First-principles data

| compound | symmetry | system | functional | result | observed |
|---|---|---|---|---|---|
| Ti2Ni | I4/mmm | - | EAM (force field) | volume 15 Å³/atom | Ti2Ni (Fd-3m): volume = 14.94 Å³/atom (diffraction) |
| Fe6Sc2N | P4/mmm | - | DFT-PBEsol | volume 12 Å³/atom | - |
| Mn1 Se1 Te1 | - | sheet, bilayer, parallel stacking, Se over Se | HSE03 | calculated band gap 0.0 eV | - |
| Ru1 Si1 Ta1 | P-6m2, no. 187 | - | RPA@r2SCAN | formation energy -0.5 eV/atom | - |
| Ge1 O6 Si1 Sr2 | Pmma, no. 51 | superlattice period 2 + 2 | DFT-HSE06 | calculated band gap 2.8 eV | - |
| Ag1 Au1 Bi2 Cu1 In1 | Pmm2, no. 25 | superlattice period 1 + 1 | SCAN | reflectance at 589 nm 69.64 %; refractive index at 589 nm 2.086; extinction coefficient at 589 nm 4.238; refractive index at 193 nm 0.895; extinction coefficient at 193 nm 1.837 | - |
| Pt1 Rh2 Ti4 | R-3m, no. 166 | - | DFT (LDA) | density of states within about 0.4 eV of the Fermi level 1.196 states/eV per atom | - |
| W2Rh4CuNi | P4/mmm | 1 + 1 superlattice | DFT-PBEsol | density of states within about 0.4 eV of the Fermi level 0.707 states/eV per atom | - |